{"compound": "Bi2O2(SeO3)", "space_group": "No. 36", "method": "r²SCAN+rVV10", "computed energy gap [eV]": 3.20}
{"compound": "PbBiO4", "space_group": "No. 123", "method": "r²SCAN", "computed energy gap [eV]": 0.00}
{"compound": "LiPbLuO4", "space_group": "Imma", "method": "HSE", "computed energy gap [eV]": 2.61}
{"compound": "LaBeSiSb", "space_group": "No. 129", "method": "r²SCAN+rVV10", "computed energy gap [eV]": 0.00}
{"compound": "GeCl2", "space_group": "No. 43", "method": "DD-RSH-CAM with spin-orbit coupling", "computed energy gap [eV]": 4.92}
{"compound": "KBe2(BO3)F2", "space_group": "No. 155", "method": "DD-r²SCANH", "computed energy gap [eV]": 11.21, "experimental value": "optical gap = 8.45 eV (UV absorption edge)"}
{"compound": "Li2CO3", "space_group": "No. 152", "method": "DD-r²SCANH", "computed energy gap [eV]": 10.59, "experimental value": "Li2CO3 (C2/c): optical gap = 7.5 eV (roughly, between 7.1 and 7.6 eV by the onset's assumed shape, at 295 K, by reflection electron energy loss spectroscopy)"}
{"compound": "K2BeF4", "space_group": "No. 216", "method": "HSE", "computed energy gap [eV]": 7.62}
{"compound": "NaMnVO4", "space_group": "No. 148", "method": "r²SCAN+U", "computed energy gap [eV]": 2.45}
{"compound": "LiBO2", "space_group": "No. 9", "method": "DD-RSH-CAM", "computed energy gap [eV]": 12.55, "experimental value": "LiBO2 (P21/c): optical gap = 7.56 eV (vacuum-UV transmission cutoff)"}
{"compound": "BaAlF5", "space_group": "P212121", "method": "DD-r²SCANH with spin-orbit coupling", "computed energy gap [eV]": 13.29}
{"compound": "SrHgO2", "space_group": "No. 166", "method": "an optimally tuned hybrid with spin-orbit coupling", "computed energy gap [eV]": 4.81}
{"compound": "Pb2ZnTeO6", "space_group": "No. 146", "method": "r²SCANh", "computed energy gap [eV]": 2.82}
{"compound": "PbSnO3", "space_group": "No. 162", "method": "HSE", "computed energy gap [eV]": 3.90, "experimental value": "PbSnO3 (Fd-3m): band gap = 2.8 eV (powder, UV-vis diffuse reflectance)"}
{"compound": "NaCaScO3", "space_group": "No. 12", "method": "HSE", "computed energy gap [eV]": 5.54}
{"compound": "(AsHCl2)(PHCl2)", "space_group": "No. 1", "method": "r²SCAN+D4", "computed energy gap [eV]": 3.29}
{"compound": "KCuFeSe2", "space_group": "No. 66", "method": "r²SCAN+rVV10", "computed energy gap [eV]": 0.74}
{"compound": "C15b Laves phase CaMgNi4", "method": "r²SCAN", "computed energy gap [eV]": 0.00}
{"compound": "TlYCl2F2", "space_group": "No. 123", "method": "r²SCAN", "computed energy gap [eV]": 4.38}
{"compound": "Cs5Cu4O9", "space_group": "No. 71", "method": "r²SCAN", "computed energy gap [eV]": 1.31}
{"compound": "Y2Bi", "space_group": "No. 139", "system": "ISPIN = 1", "method": "r²SCAN", "computed energy gap [eV]": 0.00}
{"compound": "Th2CN", "space_group": "No. 141", "method": "r²SCAN", "computed energy gap [eV]": 0.00}
{"compound": "Mn4CuAl3", "space_group": "No. 139", "method": "r²SCAN", "computed energy gap [eV]": 0.00}
{"compound": "TlBi2O4Br", "space_group": "No. 32", "method": "HSE", "computed energy gap [eV]": 0.72}